formula & space group & case & observed & method & remark & result \\
\hline
YAlO$_3$ & R-3c, #167 & +1% biaxial strain in the (0001) plane & - & DFT-PBEsol & - & out-of-plane strain ε$_⊥$ for the (0001) orientation -0.501 % \\
ordered Sc$_{0.25}$In$_{0.75}$N & Pm, #6 & - & - & DFT-r2SCAN & - & computed E$_g$ 1.04 eV \\
orthorhombic perovskite CrLaO3 & - & spins alternating (110) planes & CrLaO3 (Pnma): band gap = 3.21 eV (powder) & r2SCAN+rVV10 & - & computed E$_g$ (direct) 2.473 eV \\
B2 TaMo & - & +1% biaxial strain in the (111) plane & - & vdW-DF-cx & - & lowest Γ-point phonon frequency excluding acoustic modes (imaginary reported as negative) 223.8 cm^-1 \\
α-NiS & P63/mmc & started as P63/mmc & formation enthalpy = -92.8 kJ/mol (NiAs type, 298 K) & RPBE & doubtful: it includes the strain energy of another functional's geometry & heat of formation -0.18 eV/atom \\
CrOBr & - & freestanding sheet, +3% biaxial strain in its plane & - & HSEsol & doubtful: the step to a band edge, which was taken from another method's bands, may not hold here & EA 4.45 eV \\
Pb$_2$GaNbO$_6$ & P4/mmm, #123 & - & - & DFT-PBE & - & cell volume per atom 13.0 Å³ per atom \\
Bi3SbS3Te3 & R3m & +2% uniaxial strain along [1-100], other dimensions held & - & DFT (LDA) & doubtful & reciprocal of the direction-averaged inverse hole effective mass 0.193 mₑ \\
H$_{12}$CuPbN$_2$O$_6$ & P-1, #2 & - & - & r2SCAN+D3(BJ) & - & total magnetic moment per atom 0.05 μB/atom \\
Co$_2$Ru$_3$Si$_{10}$ & I4/mmm, #139 & - & - & DFT-PBE & - & density of states N(E) averaged over approximately E$_F$ ± 0.4 eV 0.462 states/eV per atom \\
PtNiGe$_2$ & Pmn2$_1$, #31 & +1% biaxial strain in the (001) plane, other dimensions held & - & DFT-PBEsol & - & density of states N(E) averaged over approximately E$_F$ ± 0.2 eV 0.323 states/eV per atom; strain-induced change in total energy 3.044 meV per atom; average of the two in-plane principal stresses (tension taken as positive) 3.459 GPa \\
GeYInSe$_4$ & I-4m2, #119 & on the lattice of GeBiInSe4 & - & DFT-PBE & doubtful & density of states N(E) averaged over approximately E$_F$ ± 0.2 eV 0.225 states/eV per atom \\
zinc-blende Si$_{0.5}$Ge$_{0.5}$ & - & +1.6% biaxial strain in the (001) plane & - & DFT-PBEsol & - & mass density 3.861 g cm⁻³; average nearest-neighbor distance 2.414 Å; smallest first-neighbour distance of germanium 2.414 Å; largest Ge–ligand distance in the first coordination shell 2.414 Å; out-of-plane strain ε$_⊥$ for the (001) orientation -1.220 % \\
TiMo3Se4Te4 & - & sheet & - & DFT-r2SCAN & doubtful & work function φ 5.48 eV \\
TaNbO$_5$ & P2$_1$/m, #11 & at 16 GPa & - & DFT-HSE06 & - & computed E$_g$ (direct) 4.136 eV \\
Sc2TaNbO8 & C2 & - & - & LAK & - & computed E$_g$ 3.89 eV \\
NaLaTa$_2$O$_6$ & P4/mmm, #123 & +2% biaxial strain in the (110) plane & - & DFT-PBEsol & - & cell volume per atom 13.0 Å³ per atom \\
InSe & I4/mcm, #140 & - & - & DFT-PBE & - & cell volume per atom 28.9 Å³ per atom \\
ordered Mg$_{0.5}$Hg$_{0.5}$Se$_{0.5}$Te$_{0.5}$ & P3m1, #156 & - & - & MACE-MPA-0 (machine-learned potential) & - & lowest Γ-point phonon frequency excluding acoustic modes (imaginary reported as negative) 35.97 cm^-1 \\
B$_3$PAsSb & Cm, #8 & - & - & DFT (LDA) & doubtful: it includes the strain energy of another functional's geometry & heat of formation 0.01 eV/atom \\
GeS & - & freestanding sheet & - & DFT-PBE & doubtful & valence band maximum below the vacuum level 6.54 eV \\
Hf$_4$TiCN$_4$ & R3m, #160 & -3% biaxial strain in the (0001) plane & - & DFT-PBEsol & - & cell volume per atom 10.7 Å³ per atom \\
Cu$_3$Al$_3$N$_2$F$_6$ & P-4m2, #115 & at 8 GPa & - & PET-OMAD-S (machine-learned potential) & - & cell volume per atom 9.7 Å³ per atom \\
cubic perovskite LiNbO$_3$ & - & - & LiNbO3 (R3c): smallest direct gap = 3.9 eV (single crystal, 298 K, direct transition) & DFT-r2SCAN & - & computed E$_g$ (direct) 2.796 eV \\
ordered Mg$_{0.25}$Zn$_{0.75}$O & Pm, #6 & - & - & rigid-ion Morse (force field) & - & cell volume per atom 11.7 Å³ per atom \\
Ti3Bi & P63/mmc & +1% biaxial strain in the (0001) plane & - & DFT-PBE & - & a 6.061 Å; lattice parameter c 4.792 Å; mass density 7.681 g cm⁻³; average nearest-neighbor distance 2.903 Å; smallest first-neighbour distance of titanium 2.862 Å; largest Ti–ligand distance in the first coordination shell 3.199 Å \\
TiWO$_4$ & I-4m2, #119 & -1.5% biaxial strain in the (001) plane & - & PET-MAD-S 1.6 (machine-learned potential) & - & cell volume per atom 10.9 Å³ per atom \\
NiCl$_2$ & Fm-3m, #225 & - & NiCl2 (R-3m): ordered moment = 2.11 μB (for Ni) & DFT (LDA) & - & mean carrier speed at the Fermi energy 1.944 10⁵ m/s; largest single-site spin moment (m$_{max}$) 1.342 Bohr magnetons; relative total energy (R-3m phase taken as zero) 534.3 meV per atom \\
ordered Ba$_{0.5}$Ca$_{0.5}$SnO$_3$ & Pm, #6 & - & - & rigid-ion Morse (force field) & doubtful; without LO-TO splitting & highest-frequency Γ mode without LO–TO splitting 798 cm^-1 \\
FeO & I-4m2, #119 & at 1.5 GPa & FeO (cubic, Fm-3m) at ambient pressure: density = 5700 kg/m³ (298 K) & DFT (LDA) & - & mass density 5.921 g cm⁻³; average nearest-neighbor distance 1.871 Å; smallest first-neighbour distance of iron 1.871 Å; largest Fe–ligand distance in the first coordination shell 1.871 Å \\
ordered In$_{0.25}$Ga$_{0.75}$Te & P3m1, #156 & -2% biaxial strain in the (0001) plane & - & PBE+D3(BJ) & - & a 4.042 Å; lattice parameter c 17.09 Å; mass density 5.730 g cm⁻³; average nearest-neighbor distance 2.614 Å; smallest first-neighbour distance of gallium 2.445 Å; largest Ga–ligand distance in the first coordination shell 2.674 Å \\
ScAl2GaO6 & R3 & - & - & DFT (LDA) & - & electron effective mass 0.45 mₑ \\